Computed values

HSE predicts that RbTaSCl4 (C2) (+2% biaxial strain in the (010) plane) has a calculated VBM–CBM gap of 3.47 eV.
vdW-DF gives monoclinic AlGaP2O8 (C2) an energy relative to the composition-weighted average of GaPO4 and AlPO4 in their C2221 forms of 0.732 meV per atom.
r²SCAN gives cubic ordered Zr0.75Ti0.25O2 (P-43m) (biaxially strained by -0.8% in the (001) plane) a calculated density of 5.758 g/cm3, an average distance from each atom to its closest neighbor of 1.992 Å, a d_min(O–first shell) of 1.854 Å, a maximum first-shell bond length around oxygen of 2.116 Å and a strain perpendicular to the (001) plane of 0.623 %.
optB88-vdW predicts that trigonal TiWS3Se (P3m1) has an enthalpy of formation of -1.07 eV per atom.
HSE gives tetragonal AuAlS2 (I4/mcm) an average volume per atom of 19.6 Å³ per atom.
WC predicts that LiNa2BN2 (I4/mmm) has an effective mass of electrons of 0.47 m0.
r²SCAN predicts that cubic La7Al (Fm-3m) (lattice fixed to that of La7In) has a density of electronic states g(E) within roughly 0.2 eV on either side of the Fermi level of 1.343 states/eV per atom.
DFT-LDA gives SnGeSi4 (P3m1) (+0.8% uniaxial strain along [0001]) an average volume per atom of 22.0 Å³ per atom.
sX-LDA predicts that r-boron nitride (under an applied pressure of 3 GPa) has a calculated VBM–CBM gap of 4.86 eV. Measurements on BN (3-layer polytype, R3m) at ambient pressure find an optical gap of 5.95 eV (8 K, micro-photoluminescence).
rVV10 gives β-V2O5 (P21/m) (-2.4% biaxial strain in the (001) plane) an average volume per atom of 11.5 Å³ per atom. In experiments on unstrained V2O5 (Pmmn), the volume is 12.91 Å³/atom (diffraction).
SevenNet-0 (machine-learned potential) predicts that hexagonal AlLaSn (P63/mmc) has an arithmetic mean of the Voigt and Reuss shear moduli of 16.59 GPa, a Young's modulus (Voigt–Reuss–Hill average) of 45.32 GPa, a second-order elastic constant C11 of 88.74 GPa, a second-order elastic constant C12 of 57.60 GPa, a second-order elastic constant C13 of 39.89 GPa and a second-order elastic constant C33 of 66.62 GPa.
r2SCAN+D3(BJ) gives hexagonal Ag5Sn (P-62m) (biaxially strained by -1% in the (0001) plane) a density of electronic states g(E) within roughly 0.2 eV on either side of the Fermi level of 0.294 states/eV per atom, an E_strain of 2.141 meV per atom and a mean in-plane stress (negative in compression) of -2.051 GPa.
GGA-PBEsol gives orthorhombic RuPt2NiAl4 (Cmmm) an average volume per atom of 13.3 Å³ per atom.
r2SCAN+D3(BJ) predicts that tetragonal LiRb2N (P-4m2) has a calculated VBM–CBM gap of 0.00 eV.
GGA-PBEsol predicts that cubic TiFeNiAl (F-43m) (biaxially strained by +1.5% in the (001) plane) has a magnetic moment of 0.02 Bohr magnetons per atom.
SG4 gives orthorhombic PbSn3TeSe3 (Amm2) an enthalpy of formation of -0.43 eV per atom.